TiZrBiKO₆ [Cm, No. 8]
functional: DFT (PBEsol)
remark: doubtful: it includes the strain energy of another functional's geometry
formation enthalpy: -2.50 eV atom⁻¹

TiZrZn₂O₆ [R3̄, No. 148], R3̄-ordered, unlike-pair fraction 100%
functional: MACE-MPA-0 (machine-learned potential)
formation enthalpy: -2.57 eV atom⁻¹

VOF [Pnma, No. 62]
functional: DFT-LDA
formation enthalpy: -2.69 eV atom⁻¹

PbSiC₂ [P4̄m2, No. 115]
functional: r2SCAN meta-GGA
formation enthalpy: 0.66 eV atom⁻¹

Mo₂W₂Te₅SSe₂ [Cm, No. 8]
functional: rVV10
formation enthalpy: -0.27 eV atom⁻¹

Ca2ZrMnBi4 [P-4m2]
functional: PET-OMat-S (machine-learned potential)
formation enthalpy: -0.35 eV atom⁻¹

CuAgNb₂ [P4mm, No. 99]
functional: DFT-LDA
formation enthalpy: 0.23 eV atom⁻¹

CuIn₃S₃Te₂ [P6̄2m, No. 189]
functional: DFT-LDA
formation enthalpy: -0.17 eV atom⁻¹

SrLi₄P₂ [R3̄m, No. 166]
functional: DFT-LDA
formation enthalpy: -0.90 eV atom⁻¹

TiTaCV [R3m]
functional: SCAN
remark: doubtful: it includes the strain energy of another functional's geometry
formation enthalpy: -0.34 eV atom⁻¹

CrMoSb₄ [P2/m, No. 10]
functional: DFT-LDA
remark: doubtful: it includes the strain energy of another functional's geometry
formation enthalpy: 0.18 eV atom⁻¹

TaSiC₂ [P3m1, No. 156]
functional: DFT (PBE)
remark: doubtful: it includes the strain energy of another functional's geometry
formation enthalpy: 0.03 eV atom⁻¹

GaScO₃ [P6₃cm, No. 185]
functional: DFT (PBEsol)
formation enthalpy: -2.79 eV atom⁻¹

Co₁₁Ti₅ [P4mm, No. 99]
functional: MACE-MPA-0 (machine-learned potential)
formation enthalpy: -0.23 eV atom⁻¹

ordered Ge₁.₅Si₁.₅N₄ [C2, No. 5]
functional: DFT (PBE)
remark: doubtful
formation enthalpy: -0.42 eV atom⁻¹

TaNb₂VO₈ [Cmm2, No. 35]
functional: DFT-LDA
remark: doubtful: it includes the strain energy of another functional's geometry
formation enthalpy: -2.88 eV atom⁻¹

Sr2ZrHfO6 [P4/mmm]
functional: MACE-MPA-0 (machine-learned potential)
formation enthalpy: -3.44 eV atom⁻¹

LiRh2Sn [Fm-3m]
functional: DFT (PBEsol)
formation enthalpy: -0.56 eV atom⁻¹

InTe [P6̄m2, No. 187]
functional: PET-MAD-S 1.6+D3(BJ) (machine-learned potential)
formation enthalpy: -0.47 eV atom⁻¹
experiment: InTe (I4/mcm): formation enthalpy -71.2 kJ/mol (298.15 K, direct synthesis in a calorimetric bomb)

Pb3Ge5 [P3m1]
functional: DFT (PBE)
formation enthalpy: 0.21 eV atom⁻¹

Al₃Sc₂BN₆ [P3m1, No. 156]
functional: MACE-MPA-0 (machine-learned potential)
formation enthalpy: -1.21 eV atom⁻¹

C38-type AlMnGe
functional: DFT (PBE)
formation enthalpy: -0.22 eV atom⁻¹

VScSiGe [Pmc2₁, No. 26]
functional: r2SCAN meta-GGA
remark: doubtful: it includes the strain energy of another functional's geometry
formation enthalpy: -0.47 eV atom⁻¹

Sc2PBr3 [P4/mmm]
functional: DFT (PBE)
formation enthalpy: -1.33 eV atom⁻¹

Co2Ni2GeSi3 [Pm]
functional: DFT (PBE)
formation enthalpy: -0.45 eV atom⁻¹

W₃ZrSi₄ [Pmm2, No. 25]
functional: LAK
remark: doubtful: it includes the strain energy of another functional's geometry
formation enthalpy: 0.04 eV atom⁻¹

Ni₂LuB₂Ge [I4/mmm, No. 139]
functional: DFT (PBE)
remark: doubtful: it includes the strain energy of another functional's geometry
formation enthalpy: -0.09 eV atom⁻¹

ordered In₀.₂₅Ga₀.₇₅As [P4̄m2, No. 115]
functional: DFT (PBEsol)
formation enthalpy: -0.27 eV atom⁻¹

AlScY₂O₆ [I4/m, No. 87]
functional: r2SCAN meta-GGA
remark: doubtful: it includes the strain energy of another functional's geometry
formation enthalpy: -3.68 eV atom⁻¹

CdMgSSe [P3m1]
functional: DFT-LDA
remark: doubtful: it includes the strain energy of another functional's geometry
formation enthalpy: -0.93 eV atom⁻¹

L12 TiAl3 [Pm-3m]
functional: DFT (PBE)
formation enthalpy: -0.38 eV atom⁻¹
experiment: TiAl3 (I4/mmm): formation enthalpy -34 kcal/mol

CuPt-ordered In₀.₅Ga₀.₅Sb [R3m, No. 160]
functional: DFT (PBEsol)
formation enthalpy: -0.09 eV atom⁻¹